Simulation summary

Co3RuNi4Si4 (P-1), -2% biaxial strain in the (100) plane; DFT-HSE06; calculated VBM–CBM gap: 0.00 eV
ordered WZrSe₁.₅Te₂.₅ (P3m1), on the lattice of W2Mo2Se3Te5; optB88-vdW; calculated VBM–CBM gap: 0.00 eV
Ga₃B₃As₄Sb₂ (P3m1); DFT-HSE06; calculated VBM–CBM gap: 0.60 eV
TiSnS₂Se₂ (Cm), -0.8% uniaxial strain along [010]; HSE06+D3(BJ); calculated VBM–CBM gap: 0.00 eV
K₃RbMgP₂ (R3m); DFT-HSE06; calculated VBM–CBM gap: 1.16 eV
Fe₃Co₄Sn₂ (P3̄m1); AM05+SOC; calculated VBM–CBM gap: 0.00 eV
B2 strontium telluride; DFT-HSE06; calculated VBM–CBM gap: 1.06 eV; vs observed: SrTe (Fm-3m): smallest direct gap = 3.6 eV (optical spectroscopy)
α-TiAu, +1.5% biaxial strain in the (110) plane; DFT-PBEsol; calculated VBM–CBM gap: 0.00 eV